[HSE06+D3] WZ indium monophosphide: formation energy = -0.29 eV per atom [experimental value: InP (F-43m): formation enthalpy = -0.39 eV/atom (298 K, thermochemical tables)]
[r²SCAN+D4] Hg3PtSe2F6 in P-3m1: formation energy = -1.22 eV per atom
[r²SCAN+rVV10] BiBeHBO₄(OH) in P1: formation energy = -1.92 eV per atom
[r²SCAN+rVV10] Hg2AuSbF6 in P-31m: formation energy = -1.80 eV per atom
[r2SCAN] PbTaSe₂ in P6̄m2: formation energy = -0.69 eV per atom
[r²SCAN+rVV10] chalcopyrite CuGaTe2 in I-42d: formation energy = -0.32 eV per atom [experimental value: formation enthalpy = -168.2 kJ/mol]
[r2SCAN] KAlS₂ in I4/mcm: formation energy = -1.48 eV per atom
[r²SCAN+rVV10] BiAuBr₆ in P1̄: formation energy = -0.43 eV per atom
[r²SCAN+rVV10] Na₃BP₂ in R3̄c: formation energy = -0.45 eV per atom
[r2SCAN] Li10Hf2MoN8 in P21/m: formation energy = -1.06 eV per atom
[r2SCAN] ScAlCO in R3̄m: formation energy = -1.92 eV per atom
[r²SCAN+D4] Bi₂Si₂Se₃I₂ in P3̄m1: formation energy = -0.31 eV per atom
[r2SCAN] Nb₂BeBP in Pmm2: formation energy = -0.72 eV per atom
[r2SCAN] K₂ZrV₂O₈ in P3̄: formation energy = -2.81 eV per atom
[r²SCAN+rVV10] Th2RuPdBi2 in P-4m2: formation energy = -0.75 eV per atom
[r²SCAN+rVV10] Li₂AgB₂ in R3̄m: formation energy = -0.15 eV per atom
[PBEsol] MgPd₃In in I4mm: formation energy = -0.55 eV per atom
[r²SCAN+rVV10] MgHfCr4Ga2 in P4/mmm: formation energy = -0.12 eV per atom
[r²SCAN+rVV10] AgBiF4 in I41/amd: formation energy = -2.15 eV per atom
[r2SCAN] Rb₂InCrI₆ in P1̄: formation energy = -1.04 eV per atom
[PBEsol] Lu2NbRu2Ir in P4/mmm: formation energy = -0.55 eV per atom
[r2SCAN] Pb₂PoSe in R3̄m: formation energy = -0.50 eV per atom
[r2SCAN] CaMg₃SiN₄ in I4₁/a: formation energy = -1.20 eV per atom
[r2SCAN] phosphorus(V) oxide (P₄O₁₀) in R3c: formation energy = -2.08 eV per atom [experimental value: formation enthalpy = -713.2 kcal/mol (hexagonal (H form), 298 K)]